Simulation summary

We ran GGA-PBEsol on GeBi2Te4 [#119] and found that its cell volume per atom is 32 Å³ per atom. Experiment gives GeBi2Te4 (R-3m) a volume of 29.61 Å³/atom (diffraction). We ran GGA-PBEsol on LaMn4Zn8 [#139] and found that its calculated band gap is 0.0 eV. When Mn2SbPb [#187] is calculated with GGA-PBE, the cell volume per atom is 21 Å³ per atom. We ran GGA-PBE on Fe2CoPd2Ni3 [#25] and found that its calculated band gap is 0.0 eV. When ordered AlP0.5As0.25Sb0.25 [#25] (-2% equibiaxial strain in (010)) is calculated with GGA-PBEsol, the softest optical mode frequency at q = 0 (negative if unstable) is 64.30 cm-1. We ran PBE+D3(BJ) on Sb2Te [#129] and found that its density ρ is 7.383 g cm⁻³, its average nearest-neighbor distance is 3.066 angstrom, its cell length a is 3.722 angstrom and its ⟨d⟩ from the Te site to its 4 NNs is 3.064 angstrom. We ran GGA-PBEsol on InAgAu2Sn2 [#71] and found that its cell volume per atom is 21 Å³ per atom. We ran GGA-PBEsol on a nanosheet of AsGaSe2Te (+1.5% in-plane biaxial strain) and found that its strain energy per atom is 3.096 meV per atom and its average in-plane stress (tensile positive) is 1.362 N/m.